{"formula": "cubic TaO", "sg": "No. 221", "xc": "DFT-r2SCAN", "net moment [μB per atom]": 0.00}
{"formula": "LuMoO4", "sg": "P-1", "case": "(-111) surface", "xc": "DFT-r2SCAN", "surface energy [J/m²]": 1.02}
{"formula": "ZnPbBiSb", "sg": "R3m", "xc": "r2SCAN+rVV10", "energy of formation [eV per atom]": 0.10}
{"formula": "hexagonal SmMn6Sn4Ge2", "sg": "No. 191", "xc": "DFT-r2SCAN", "bulk modulus [GPa]": 66}
{"formula": "cubic ZrPtSn", "sg": "No. 216", "xc": "HSEsol", "theoretical band gap [eV]": 1.35}
{"formula": "orthorhombic CaRh2O4", "sg": "No. 62", "xc": "PBE0", "volume [Å³ per atom]": 10.7, "experiment": "volume = 10.48 Å³/atom (diffraction)"}
{"formula": "orthorhombic SnTe", "sg": "No. 62", "xc": "r2SCAN+rVV10", "remark": "without LO-TO splitting", "top optical phonon [cm⁻¹]": 149}
{"formula": "monoclinic SiTeS", "sg": "No. 14", "xc": "DFT-HSE06", "theoretical band gap [eV]": 2.93}